Computed values

Q: What does PBE0@PBE give for the (001) surface of PdF2-type MgF₂ (film thickness 10.0 Å)?
A: The calculated minimum direct energy gap is 8.443 eV.
When bulk MgF2 (P42/mnm) is measured, the optical gap is 11.8 eV (single crystal).

Q: What does HSE06@PBE give for the (112̄0) surface of GaAl₂P₃ in P3m1 (film thickness 5.8 Å)?
A: The calculated minimum direct energy gap is 1.285 eV.

Task: estimate the rev-vdW-DF2 result for a sheet of PbBr2 in Cmce (3 layers).
Answer: calculated minimum direct energy gap 2.598 eV
In the lab, bulk PbBr2 (Pnma) shows a band gap of 4.23 eV (from exciton spectrum).

Task: estimate the HSE06@PBE result for WMo₂S₆ in Cm.
Answer: calculated minimum direct energy gap 1.801 eV

Q: What does PBE+D3(BJ) give for ordered In₀.₂₅Ga₀.₅Al₀.₂₅P in Cm?
A: The calculated minimum direct energy gap is 1.391 eV.

Task: estimate the r²SCAN result for WSeTe in P6₃mc.
Answer: calculated minimum direct energy gap 1.401 eV

Q: What does HSEsol give for the (010) surface of Ge5SSe2Te2 in Cm (4.0 Å film)?
A: The calculated minimum direct energy gap is 1.940 eV.

Task: estimate the r²SCAN result for the (010) surface of ZnSiPAs in Cc (11.6 Å film).
Answer: calculated minimum direct energy gap 1.294 eV

Task: estimate the HSE06@PBE result for the (010) surface of BiSeCl in Pnma (film thickness 6.2 Å).
Answer: calculated minimum direct energy gap 2.190 eV

Task: estimate the LDA result for a 2D form of 4H-SnS₂ (3-layer slab).
Answer: calculated minimum direct energy gap 1.393 eV
Measurements on bulk SnS2 (CdI2 type (C6), P-3m1) find a smallest direct gap of 2.88 eV (direct transition, optical absorption).

Q: What does HSE06@PBE give for the (001) surface of HfGeO₄ in I4₁/a (film thickness 10.4 Å)?
A: The calculated minimum direct energy gap is 5.803 eV.

Q: What does PBEsol give for the (112̄0) surface of ordered AlP₀.₅Sb₀.₅ in P3m1 (film thickness 6.1 Å)?
A: The calculated minimum direct energy gap is 0.812 eV.

Task: estimate the PW91 result for CaIn₂P₂ in P6₃/mmc.
Answer: calculated minimum direct energy gap 0.702 eV

Task: estimate the optB88-vdW result for ordered W₀.₅Mo₀.₅Se₂ in Cm.
Answer: calculated minimum direct energy gap 1.252 eV
In the lab, W0.5Mo0.5Se2 (alloy, P63/mmc) shows a smallest direct gap of 1.56 eV (optical absorption at room temperature).

Task: estimate the HSE06 result for the (112̄0) surface of MgScGaO₄ in R3m (film thickness 8.2 Å) (remark: doubtful: the cells may differ in a second way, such as a distortion that only some of them made, so their differences needn't come from the stated change).
Answer: calculated minimum direct energy gap 4.599 eV

Q: What does HSE06@PBE give for the (11-20) surface of ferroelectric LiNbO3 in R3c (10.3 Å film)?
A: The calculated minimum direct energy gap is 5.125 eV.
As measured, bulk LiNbO3 (R3c) has a smallest direct gap of 4.0 eV (single crystal, 298 K, direct transition).

Q: What does HSE03 give for ordered Ge₀.₅Si₀.₅O₂ in Cmmm?
A: The calculated minimum direct energy gap is 4.841 eV.

Q: What does HSE06 give for the (100) surface of SnSi₂ in C2/m (18.5 Å slab, dangling bonds saturated with H)?
A: The calculated minimum direct energy gap is 1.127 eV.

Q: What does LDA give for the (010) surface of Mg2CdZn2Te5 in Imm2 (4.4 Å film)?
A: The calculated minimum direct energy gap is 2.308 eV.

Q: What does HSE06 give for a 2D form of BiSbSeTe₂ in P2₁/m (1-layer-thick film)?
A: The calculated minimum direct energy gap is 1.491 eV.

Q: What does RPBE give for the (110) surface of zinc-blende Si₀.₅Ge₀.₅ (4.0 Å slab, dangling bonds saturated with H)?
A: The calculated minimum direct energy gap is 2.213 eV.

Task: estimate the rev-vdW-DF2 result for a 2D form of AlB₅N₆ in Cm (1-layer-thick film).
Answer: calculated minimum direct energy gap 3.231 eV

Task: estimate the HSE06@PBE result for a 2D form of LaOBiS₂ in P4/nmm (2-layer slab).
Answer: calculated minimum direct energy gap 1.014 eV
Measurements on bulk LaOBiS2 (tetragonal layered, CeOBiS2 type, P4/nmm) find a band gap of 1.0 eV (powder, diffuse reflectance).

Q: What does r²SCAN give for the (112̄0) surface of Rb₂PdC₂ in P3̄m1 (film thickness 8.0 Å)?
A: The calculated minimum direct energy gap is 1.135 eV.
Measurements on bulk Rb2PdC2 (P-3m1) find a smallest direct gap of 2.77 eV (powder, diffuse reflectance).